Calculated properties

2H-WSe2 [P63/mmc], +1% uniaxial strain along [11-20]; PBE+D3(BJ) (remark: without LO-TO splitting); highest optical phonon frequency at Γ 304 1/cm; vs lab value: unstrained WSe2 (P63/mmc): highest zone-centre phonon = 310 cm⁻¹ (resonant Raman scattering)
CoNb₃S₆ [P6₃22], under biaxial strain of +3% in the (0001) plane, other dimensions fixed; DFT-PBEsol; mean distance to the closest neighbouring atom 2.368 Å; shortest bond length from S to its first coordination sphere 2.319 Å; longest S bond length in the first coordination shell 2.494 Å
Mg4Te3Se [P-43m]; PET-OMat-S+D3(BJ) (machine-learned potential); longitudinal wave velocity of the polycrystalline aggregate 3.840 km/s; polycrystalline shear wave velocity 1.712 km/s; θD^el 182.9 K
L21 LuCu₂In, at a pressure of 15 GPa; DFT-r2SCAN; density of states within about 0.2 eV of the Fermi energy 0.283 states/eV per atom; average vF 7.377 10⁵ m/s
La₂Ru₆InSi₃ [Pmm2]; DFT-PBEsol; heat of formation -0.4 eV per atom
W₂MoN₃ [Amm2], biaxial ε∥ = +1%, (001) plane; DFT-r2SCAN (remark: doubtful); strain-induced change in total energy 4.938 meV/atom
CdZn3S4 [P3m1]; DFT-r2SCAN; V/N 21 Å³ per atom
AlBi₂FeO₆ [C2/m]; vdW-DF-cx; heat of formation -1.8 eV per atom
Tl2Te5 [I4/m]; PET-OMat-S+D3(BJ) (machine-learned potential); V/N 34 Å³ per atom
KHF₂ (potassium hydrogen fluoride) [I4/mcm]; HSE06@PBE; computed Eg (direct) 9.798 eV
TaNiAl₂ [I4/mmm], at a pressure of 3 GPa; DFT-PBE; density of states within about 0.2 eV of the Fermi energy 0.788 states/eV per atom; average vF 2.738 10⁵ m/s
WPBr [P-6m2]; DFT (LDA); density of states within about 0.2 eV of the Fermi energy 0.801 states/eV per atom
Mg₂Cd [Fm-3m]; DFT-PBE; V/N 26 Å³ per atom
Rb₂SnCl₆ (rubidium hexachlorostannate) [Fm-3m], fixed K₂SnCl₆ cell; HSE06@PBE; computed VBM–CBM gap 3.6 eV; vs lab value: unstrained Rb2SnCl6 (Fm-3m): optical gap = 4.42 eV (powder, diffuse reflectance)
GeZrS3O [Amm2]; DFT-PBE (remark: doubtful); c 7.895 Å
PdNi₂ [C2/c], biaxial ε∥ = +0.8%, (010) plane; PW91; density of states within about 0.2 eV of the Fermi energy 1.639 states/eV per atom; spin polarization around the Fermi energy -78.79 %; maximum spin magnetic moment on a single atom 0.706 μ_B
ordered Ba₀.₅Ca₀.₅TiO₃ [Cm]; rigid-ion Morse (force field) (remark: doubtful); V/N 12 Å³ per atom
CuTaO3 [R-3c]; MACE-MPA-0 (machine-learned potential); polycrystalline shear modulus in the Voigt-Reuss-Hill approximation 71.91 GPa; VRH Young's modulus 193.2 GPa; highest phonon frequency at q = 0 for the cell used in the calculation 809.2 1/cm; Hill-averaged Poisson ratio 0.343; longitudinal wave velocity of the polycrystalline aggregate 5.942 km/s; polycrystalline shear wave velocity 2.903 km/s
cubic potassium cadmium fluoride [Pm-3m]; MS2; V/N 17 Å³ per atom; vs lab value: KCdF3 (Pnma): volume = 16.13 Å³/atom (diffraction)
NiPd [Pm-3m], at 1.5 GPa; PBEsol+SOC; density of states within about 0.2 eV of the Fermi energy 1.517 states/eV per atom; average vF 2.441 10⁵ m/s; maximum spin magnetic moment on a single atom 0.693 μ_B
HfSi₄C₅ [I-4m2]; GFN1-xTB (tight binding); computed VBM–CBM gap 1.1 eV
MoW3S2Se6, sheet, -1% biaxial strain in its plane; GFN1-xTB (tight binding); direction-averaged hole mass mh (harmonic mean) 0.875 m_e; strain-induced change in total energy 2.347 meV/atom; mean normal membrane stress (tension positive) -1.241 N/m
Ruddlesden-Popper Sr₂ZrO₄; DFT-HSE06; computed Eg (direct) 4.934 eV
Cd5S2Se3 [I-4m2]; optB86b-vdW; V/N 28 Å³ per atom